DFT results

Within r²SCAN, tetragonal NdMn₂Ge₂ (I4/mmm, tetragonal) is found to have a volume per atom of 19 Å3/atom.

Within HSE, triclinic Bi₃In₅S₁₂ (P1̄, triclinic) is found to have a volume per atom of 23 Å3/atom.

Within r²SCAN, rhombohedral Zr₆ON (R3̄, rhombohedral) is found to have a volume per atom of 18 Å3/atom.

monoclinic Zr₃₂C₄O₁₂Cl (Cm, monoclinic) (without spin polarization) was studied in r²SCAN, where its volume per atom equals 16 Å3/atom.

monoclinic In₃AsSe₃ (Cm, monoclinic) was studied in HSEsol, where its volume per atom equals 29 Å3/atom.

Within vdW-DF3-opt2, rhombohedral Bi₄Te₃S₃ (R3m, rhombohedral) is found to have a volume per atom of 30 Å3/atom.

Within r²SCAN+rVV10, monoclinic Li₂Sn₂S₃ (C2/c, monoclinic) is found to have a volume per atom of 21 Å3/atom.

tetragonal FePd₅As (P4/mmm, tetragonal) was studied in r²SCAN, where its volume per atom equals 15 Å3/atom.

Within r²SCAN, orthorhombic PbHoCuSe₃ (Pnma, orthorhombic) is found to have a volume per atom of 24 Å3/atom.

Within r²SCAN, Ba3Bi2O (Pbam) (no spin) is found to have a volume per atom of 36 Å3/atom.

HfGeS3 (Pnma) was studied in r²SCAN+rVV10, where its volume per atom equals 23 Å3/atom.

In the lab, BaYFe2O5 (Pmma) shows a volume of 12.96 Å³/atom (diffraction). Within r²SCAN+U, BaYFe2O5 (Pmma) is found to have a volume per atom of 13 Å3/atom.